* Fe2SeTe (space group #99): rev-vdW-DF2 net spin moment 0.9 μB per atom
* O4TiV (space group #7): r2SCAN+D3(BJ)-ATM net spin moment 0.2 μB per atom
* GeO4Si (space group #31), (100) slab, thickness t = 4.2 Å: PBE0@PBE calculated smallest direct gap 2.787 eV
* TiSnO4 (space group I41/a): DFT (PBEsol) mass density 6.001 g cm⁻³, mean distance to the closest neighbouring atom 1.898 Å, a-axis lattice constant 4.914 Å, unit cell dimension c 10.57 Å, average distance between Sn and its 8 nearest neighbours 2.206 Å
* WMoSi4 (space group Cmmm): DFT (PBE) a-axis lattice constant 4.559 Å, cell length b 7.871 Å, unit cell dimension c 4.559 Å, mass density 7.961 g cm⁻³, mean distance to the closest neighbouring atom 2.608 Å, shortest nearest-neighbor distance 2.598 Å
* M'-type yttrium orthotantalate: DFT (PBE) shortest nearest-neighbor distance 1.877 Å
* O4TiW (space group #14): r2SCAN meta-GGA electronic DOS in a window of about ±0.4 eV centered on the Fermi energy 0.532 states/eV per atom
* rutile iridium dioxide, biaxially strained by +0.75% in the (001) plane: DFT (PBEsol) electronic DOS in a window of about ±0.4 eV centered on the Fermi energy 0.479 states/eV per atom
* NbP (niobium monophosphide) (space group #109), (110) slab, thickness t = 3.5 Å: DFT (PBE) work function φ 4.3 eV
* Co4TiW (space group #187): vdW-DF-C09 electronic DOS in a window of about ±0.4 eV centered on the Fermi energy 1.513 states/eV per atom, spin polarization P close to the Fermi level -4.30 %, maximum spin magnetic moment on a single atom 0.692 μ_B
* C4NbTi7 (space group #160), chlorine atom occupying a carbon lattice site (Cl_{C}) (next to 1 Nb and 5 Ti), doped with 25% chlorine: PW91 electronic DOS in a window of about ±0.4 eV centered on the Fermi energy 0.729 states/eV per atom
* 3R-tungsten disulphide (space group #160): SevenNet-0+D3(BJ) (machine-learned potential) volume 17 Å³ per atom; vs experiment: volume 17.74 Å³/atom (diffraction)